Computed values

As3Sb in Pm, at 1 GPa | GGA-PBEsol | volume 23 Å³ per atom
TaNbN₂ in P6̄ | PET-MAD-S 1.6 (machine-learned potential) | volume 11 Å³ per atom
ScInNb2O8 in P2 | MACE-MPA-0 (machine-learned potential) | volume 12 Å³ per atom
AuReO₄ in I4₁/a | GGA-PBE | volume 16 Å³ per atom
WMoCuAl₅ in P4/mmm, +1.5% equibiaxial strain in (110) | GGA-PBE | volume 15 Å³ per atom
TiMn₂ in P6₃/mmc | revTPSS | volume 12 Å³ per atom [experimental value: volume = 13.38 Å³/atom (diffraction)]
ScBP₂ in C2/m | GGA-PBEsol | volume 14 Å³ per atom
MoReS2Se2 in P3m1, at 3 GPa | PBE+D3(BJ) | volume 17 Å³ per atom
Pd₂RuIrGe₂ in P6̄m2 | GGA-PBEsol | volume 14 Å³ per atom
Cs₂AgPCl₆ in P4/mmm, 6 GPa | GGA-PBE | volume 24 Å³ per atom
Ni₂AgSn in Fm3̄m, +2.4% equibiaxial strain in (111) | r²SCAN | volume 15 Å³ per atom
V2CrFe in P4/mmm | GGA-PBE | volume 12 Å³ per atom
PbSnAs2 in P-6m2 | LDA | volume 29 Å³ per atom
rhombohedral Sb in R-3m | PET-MAD-S 1.6 (machine-learned potential) | volume 32 Å³ per atom [experimental value: volume = 29.99 Å³/atom (78 K, diffraction)]
Mo₂Se₃Te in P3m1 | LDA | volume 21 Å³ per atom
Sc2In2Al3N7 in R3m | GGA-PBEsol | volume 10 Å³ per atom